Computed values

trigonal Li2Ti4N5 (No. 164); r2SCAN meta-GGA; E_f -1.6 eV atom⁻¹
trigonal CuTcO4 (No. 152); r²SCAN+U; theoretical VBM–CBM gap 1.6 eV
ThTi2O6 (P-31m); r2SCAN meta-GGA; E_f -3.6 eV atom⁻¹ [lab value: ThTi2O6 (C2/m): formation enthalpy -3.566 eV/atom (298 K, oxide melt drop solution calorimetry)]
rhombohedral NaLiTlMgSbSe4 (0001) (No. 160); r²SCAN+rVV10 (remark: may be polar); specific surface energy 0.7 J/m^2